PBE gives Ti2CoSi [F-43m] a bulk modulus B of 155 GPa.
r2SCAN predicts that Ga4PSb3 [Pmm2, #25] has a bulk modulus B of 60 GPa.
SevenNet-0 (machine-learned potential) predicts that HfO6Sr2Ta [P4/mmm, #123] has a bulk modulus B of 162 GPa.
SevenNet-l3i5 (machine-learned potential) gives MgNb2O9Sr3 [P-3m1, #164] a bulk modulus B of 133 GPa.
PET-OMat-S (machine-learned potential) gives Al4C6Cr3 [R-3m, #166] a bulk modulus B of 179 GPa.
SevenNet-0 (machine-learned potential) gives CoNiPt [P3m1, #156] a bulk modulus B of 246 GPa.
In the lab, AlCo (Pm-3m) shows a bulk modulus of 162 GPa. PBEsol gives B2 AlCo [Pm-3m, #221] a bulk modulus B of 195 GPa.
r2SCAN+D3(BJ) predicts that S3TeZn4 [P3m1, #156] has a bulk modulus B of 71 GPa.
PBE predicts that CuCoAl [Pmmm] has a bulk modulus B of 123 GPa.
r2SCAN gives Y3TlZnP4 [P-43m] a bulk modulus B of 42 GPa.
LAK predicts that GeHfO8Si2 [Immm, #71] has a bulk modulus B of 266 GPa.
PBE predicts that Cd2HgSeTe2 [P3m1, #156] has a bulk modulus B of 38 GPa.
r2SCAN predicts that F6TiTl2 [P-3m1, #164] has a bulk modulus B of 36 GPa.
PBE gives AgS2Y [R-3m, #166] a bulk modulus B of 64 GPa.
PBE+D3(BJ) predicts that ReSTe [P63mc] has a bulk modulus B of 59 GPa.
SevenNet-0 (machine-learned potential) gives Y3InN4 [R-3m] a bulk modulus B of 140 GPa.
As measured, TeZn (F-43m) has a bulk modulus of 51 GPa. MACE-MPA-0+D3(BJ) (machine-learned potential) predicts that TeZn [P6_222, #180] has a bulk modulus B of 59 GPa.
In experiments on OSn (P4/nmm), the bulk modulus is 35 GPa (powder, energy-dispersive X-ray diffraction under pressure). rVV10 predicts that alpha-OSn [P4/nmm, #129] has a bulk modulus B of 39 GPa.
PET-MAD-S 1.6 (machine-learned potential) predicts that CTa2 [P-3m1, #164] (constrained to the CV2 lattice) has a bulk modulus B of 663 GPa.
SevenNet-l3i5 (machine-learned potential) predicts that Al2GaInSe6 [R3, #146] has a bulk modulus B of 56 GPa.
PET-MAD-S 1.6 (machine-learned potential) gives InO8Si2V [I-4m2, #119] a bulk modulus B of 218 GPa.
EAM (force field) predicts that CoFe2Ni [P4/mmm, #123] has a bulk modulus B of 141 GPa.
PBEsol predicts that HgS4Zn3 [P3m1, #156] has a bulk modulus B of 72 GPa.
PBEsol predicts that AgAl3 [Pm-3m] (on the lattice of CuAl3) has a bulk modulus B of 145 GPa.